Simulation summary

When Sn2Li2CeLa (space group P-6m2, No. 187) (with the lattice vectors of LaCeCu2Sn2) is calculated with DFT-r2SCAN, the calculated band gap E_g is 0.00 eV. When Al3ScO6 (space group R3, No. 146) is calculated with rSCAN, the calculated band gap E_g is 5.75 eV. We ran PBE0@PBE on a sheet of InS and found that its calculated band gap E_g is 3.47 eV. When HfTiO4 (space group I-4m2) (+1% uniaxial strain along [001]) is calculated with DFT-HSE06, the calculated band gap E_g is 3.78 eV. In the lab, HfTiO4 (orthorhombic, Pbcn) shows an optical gap of 3.42 eV (nanostructure, nanocrystalline sputtered film, allowed indirect transition, optical transmission). When InBP2 (space group R3m, No. 160) (under biaxial strain of +1.2% in the (0001) plane) is calculated with DFT-PBE (remark: doubtful: so small a gap may close between the k-points), the calculated band gap E_g is 0.06 eV. We ran DFT-r2SCAN on AlZrB4 (space group Pmmm, No. 47) (under biaxial strain of +2% in the (001) plane, other dimensions fixed) and found that its calculated band gap E_g is 0.00 eV. We ran DFT-HSE06 on Ga4Se3S (space group P3m1, No. 156) and found that its calculated band gap E_g is 1.68 eV. We ran r²SCAN0 on CuAu-I ordered InGaAs2 (space group P-4m2, No. 115) and found that its calculated band gap E_g is 1.59 eV. Measurements on Ga0.5In0.5As (alloy, F-43m) find a band gap of 0.81 eV. We ran HSE06@PBE on Ga3InO6 (space group R-3, No. 148) (R-3-type order, 12% pairs of dissimilar atoms) and found that its calculated band gap E_g is 3.40 eV. Measurements on (In0.25Ga0.75)2O3 (alloy) find a band gap of 4.55 eV (PLD film). We ran DFT-r2SCAN on TaO2F (space group P4/mmm) and found that its calculated band gap E_g is 1.96 eV. As measured, TaO2F (perovskite-type with empty A site, Pm-3m) has a band gap of 4.1 eV (powder, diffuse reflectance). We ran HSE06@PBE on CdZnTe2 (space group P-4m2) (+1.6% uniaxial strain along [001]) and found that its calculated band gap E_g is 1.41 eV. When t-HfO2 (under biaxial strain of -1.6% in the (001) plane) is calculated with GW (G0W0 from PBE), the calculated band gap E_g is 6.34 eV. When unstrained HfO2 (phase not stated) is measured, the band gap is 5.78 eV. When GaInPSb (space group P3m1, No. 156) is calculated with WC, the calculated band gap E_g is 0.00 eV. We ran DFT (LDA) on GaB3As4 (space group R3m) and found that its calculated band gap E_g is 0.00 eV. We ran PW91 on HfAl2MgO6 (space group P4/mmm, No. 123) and found that its calculated band gap E_g is 2.28 eV. We ran DFT-HSE06 on TiCr2S4 (space group C2/m, No. 12) (uniaxial strain ∥ [001]: -2%) and found that its calculated band gap E_g is 0.00 eV. When Zn5S3SeTe (space group Imm2, No. 44) is calculated with PBE0, the calculated band gap E_g is 2.87 eV. We ran vdW-DF-cx on GaAuSeTe (space group R3m, No. 160) (under biaxial strain of -0.5% in the (0001) plane) and found that its calculated band gap E_g is 0.00 eV. We ran DFT-PBEsol on MnK2S2 (space group Ibam, No. 72) (with the lattice vectors of Rb2MnS2) and found that its calculated band gap E_g is 1.12 eV. When alpha-Si3N4 (under biaxial strain of -1.5% in the (0001) plane) is calculated with GLLB-SC, the calculated band gap E_g is 7.72 eV. When unstrained Si3N4 (P31c) is measured, the optical gap is 5.6 eV (powder, diffuse reflectance edge). We ran DFT (LDA) on AlNi2Ti (space group Fm-3m, No. 225) and found that its calculated band gap E_g is 0.00 eV. Experiment gives AlNi2Ti (Fm-3m) a band gap of 0 eV (Heusler, a metal, no gap). When HfSn2S6 (space group P-3m1, No. 164) is calculated with PBE+D3(BJ), the calculated band gap E_g is 1.03 eV. When RuGe (space group Pm-3m, No. 221) is calculated with HSEsol, the calculated band gap E_g is 0.00 eV. When RuGe (B20 cubic, P213) is measured, the band gap is 0.15 eV (ceramic, electrical resistivity). We ran B3LYP on Ti2CaSrO6 (space group I-42m, No. 121) and found that its calculated band gap E_g is 4.05 eV.